Computed values

| crystal | space group | case | method | remark | highest Γ-point phonon frequency [1/cm] | observed |
|---|---|---|---|---|---|---|
| orthorhombic Ge2Sn5Si | Cmm2, #35 | under biaxial strain of +3% in the (001) plane | r²SCAN | without LO-TO splitting | 324 | - |
| trigonal cesium silver hafnium fluoride (CsAgHfF6) | P312, #149 | +6.75% shear, axes [1-100] and [11-20] | PET-OMat-S (machine-learned potential) | without LO-TO splitting | 558 | - |
| cubic intermetallic TiNbVW | F-43m, #216 | biaxially strained by +1.5% in the (001) plane, cell otherwise fixed | r²SCAN | without LO-TO splitting | 226 | - |
| triclinic CdHg5S2Se4 | P1, #1 | under biaxial strain of -0.5% in the (001) plane | r²SCAN | without LO-TO splitting | 265 | - |
| monoclinic caesium ozonide | P21, #4 | - | PBEsol | doubtful: it relaxed to a cell whose proportions differ from the given one's by over 8%; without LO-TO splitting | 1063 | - |
| tetragonal rubidium calcium fluoride (Rb2CaF4) | I4/mmm, #139 | - | r²SCAN+D3(BJ) | without LO-TO splitting | 455 | - |
| tetragonal intermetallic V2TaIr | P42/mmc, #131 | - | PBEsol | without LO-TO splitting | 304 | - |
| cubic cadmium yttrium carbide (CdY3C) | Pm-3m, #221 | - | PBEsol | without LO-TO splitting | 248 | - |
| rhombohedral lutetium indium selenide (LuInSe2) | R3m, #160 | under biaxial strain of +1% in the (0001) plane | PBEsol | without LO-TO splitting | 162 | - |
| monoclinic sulfur(VI) oxide | P21/c, #14 | +4.5% shear, axes [001] and [010] | rVV10 | without LO-TO splitting | 1430 | - |
| trigonal GaAlNP | P3m1, #156 | - | SOGGA11 | without LO-TO splitting | 705 | - |
| orthorhombic lead mercury telluride (Pb7HgTe8) | Pmmm, #47 | - | PBEsol | without LO-TO splitting | 119 | - |
| cubic intermetallic YScPtPd | F-43m, #216 | - | MACE-MPA-0 (machine-learned potential) | without LO-TO splitting | 177 | - |
| monoclinic CaAs2O6 | C2/m, #12 | - | HSE06 | without LO-TO splitting | 1000 | - |
| HfTiSnO6 | P312 | at 3 GPa | r²SCAN | without LO-TO splitting | 744 | - |
| NaAg2GaCl6 | R3 | on the lattice of NaAg2InCl6 | PBEsol | without LO-TO splitting | 263 | - |
| Y2Rh2Sb | Immm | - | PBEsol | without LO-TO splitting | 200 | - |
| hexagonal Na2Zn2GeSn | P-6m2, #187 | - | PET-OMat-S (machine-learned potential) | without LO-TO splitting | 202 | - |
| delta1-molybdenum mononitride | - | - | vdW-DF2 | without LO-TO splitting | 431 | - |
| rhombohedral SnGeSeTe | R3m, #160 | under 1 GPa pressure | PBEsol | without LO-TO splitting | 165 | - |
| tetragonal intermetallic CoZn3 | I4/mmm, #139 | at the lattice parameters of CoPt3 | PET-OMat-S (machine-learned potential) | without LO-TO splitting | 167 | - |
| trigonal discandium carbide | P-3m1, #164 | biaxially strained by +1% in the (0001) plane, cell otherwise fixed | WC | without LO-TO splitting | 462 | - |
| orthorhombic cadmium diphosphide | - | under biaxial strain of +1.2% in the (001) plane | r²SCAN | without LO-TO splitting | 459 | unstrained CdP2 (P43212): highest zone-centre phonon 465.7 cm⁻¹ (single crystal, infrared reflectance) |
| HgAl4As4S | R3m | - | PBEsol | without LO-TO splitting | 451 | - |
| tetragonal manganese aluminum silicide (MnAlSi) | I4/mmm, #139 | - | PET-OMat-S (machine-learned potential) | without LO-TO splitting | 441 | - |
| tetragonal SiGe3O8 | P-4, #81 | biaxially strained by +2.4% in the (001) plane, cell otherwise fixed | rigid-ion Morse (force field) | doubtful; without LO-TO splitting | 1020 | - |
| monoclinic HgSb2S2Cl2 | C2/m, #12 | at the lattice parameters of HgSb2Se2Cl2 | PBEsol | without LO-TO splitting | 294 | - |
| zinc-blende BP | F-43m | +1.5% shear strain between [110] and [001] | PBEsol+D3(BJ) | without LO-TO splitting | 836 | unstrained BP (zinc blende, F-43m): highest zone-centre phonon 794 cm⁻¹ (300 K, Raman scattering) |
| YPdZnSi2 | I-4m2 | - | PBEsol | without LO-TO splitting | 472 | - |
| B19 TiPt | Pmma, #51 | - | EAM (force field) | without LO-TO splitting | 257 | - |
| monoclinic distrontium silicate | P21/m, #11 | - | r²SCAN | without LO-TO splitting | 921 | - |
| monoclinic Li2PbGeS3Se | Cm, #8 | - | PBEsol | without LO-TO splitting | 383 | - |